1. ordered Mg0.25Zn0.75O [P3m1]: HSE06@PBE theoretical direct band gap 2.797 eV; vs lab value: Mg0.25Zn0.75O (alloy, wurtzite, P63mc): band gap = 3.8 eV (film, 300 K, optical absorption)
2. HfO2 [P42/nmc], at 6 GPa: GW (G₀W₀@PBE) theoretical band-gap energy 6.31 eV; vs lab value: HfO2 (phase not stated) at ambient pressure: band gap = 5.8 eV
3. Li2K2GeSe4 [Fddd]: GGA-PBE static k value 14.0
4. cubic dipotassium hexabromorhenate, (001) plane strained biaxially by +1.2%: GGA-PBEsol (remark: not the ground state) maximum local spin moment 2.303 μ_B
5. Ta2O5 [Cmmm], -1.5% biaxial strain in the (010) plane: LDA cell length a 3.764 angstrom, unit-cell parameter b 13.07 angstrom, c-axis lattice parameter 3.791 angstrom, density 7.867 g cm⁻³, mean NN distance 1.914 angstrom, shortest Ta nearest-neighbour distance 1.897 angstrom; vs lab value: unstrained Ta2O5 (phase not stated): density = 8.2 g/cm³ (printed as specific gravity)
6. Tl2SrPbI6 [C2/m], -4.5% biaxial strain in the (001) plane: r²SCAN longest I–neighbour distance in the first coordination sphere 3.572 angstrom, strain perpendicular to the (001) plane 4.062 %
7. W4VSi10 [I4/mmm], at 2 GPa: GGA-PBE volume change -0.950 %
8. Mo4S5SeTe2 [P3m1], -4.5% biaxial strain in the (0001) plane: rev-vdW-DF2 strain-induced change in total energy 64.76 meV per atom, mean in-plane normal stress in the tension-positive convention -12.27 GPa
9. NaCu2 [Fd-3m], on the lattice of NaAg2: WC theoretical band-gap energy 0.00 eV
10. Pt3Cs2S2Se2 [Fmm2], (001) plane strained biaxially by -2%: PET-OMAD-S+D3(BJ) (machine-learned potential) strain-induced change in total energy 4.851 meV per atom, mean in-plane normal stress in the tension-positive convention -1.560 GPa
11. ordered In0.75Ga0.25P [P-43m]: GGA-PBEsol cell length a 5.767 angstrom, density 4.658 g cm⁻³, mean NN distance 2.443 angstrom, shortest P nearest-neighbour distance 2.387 angstrom, longest P–neighbour distance in the first coordination sphere 2.536 angstrom
12. InPS4 [I-4], under uniaxial strain of +2% in the [100] direction: GLLB-SC m_e* 0.49 m_0
13. zirconium disulphide [P-3m1], (0001) plane strained biaxially by -1.5%: GGA-PBEsol m_e* 0.47 m_0
14. Mo3Ta [P4/mmm]: AM05 (remark: doubtful: it includes the strain energy of another functional's geometry) E − E(Fm-3m ordering) -9.283 meV per atom
15. Mg3GeO4 [Cm], at 6 GPa: rev-vdW-DF2 longest Mg–neighbour distance in the first coordination sphere 2.208 angstrom, volume change -5.411 %
16. ordered HgS0.5Te0.5 [P3m1]: GGA-PBEsol incompressibility 48 GPa